compound; space group; system; observed; functional; result
GaN; P42/mnm; -; GaN (wurtzite, P63mc): band gap 3.4 eV (at Γ), hole mass 0.8 m_e (approximate); HSE06 hybrid DFT; "calculated minimum vertical band gap 3.232 eV; hole conductivity effective mass (directional harmonic mean) 0.871 m0"
Zn7PbSe7Te; P3m1; -; -; revPBE0; calculated minimum vertical band gap 2.365 eV
Y3Lu3Ta2O14; C2; -; -; r2SCAN+rVV10; calculated minimum vertical band gap 4.094 eV
Ge2SeTe; -; freestanding sheet, +1.5% uniaxial strain along the shortest lattice vector; -; HSE06 hybrid DFT; "calculated minimum vertical band gap 1.059 eV; hole conductivity effective mass (directional harmonic mean) 0.117 m0"
Na3TaF8; C2/c; ε_biax = +1% in the (100) plane; -; GW (G0W0 from PBE); calculated minimum vertical band gap 9.078 eV
InAlSe2; I-42d; under 1 GPa pressure; -; PBEsol0; calculated minimum vertical band gap 2.783 eV
LiAgPb2Te2F2; P-4m2; -; -; DFT-LDA; calculated minimum vertical band gap 1.304 eV
wurtzite ZnTe; P63mc; -; ZnTe (P63mc): band gap 2.3 eV (nanostructure, micro-photoluminescence of single nanowires at room temperature); r2SCAN meta-GGA; calculated minimum vertical band gap 1.835 eV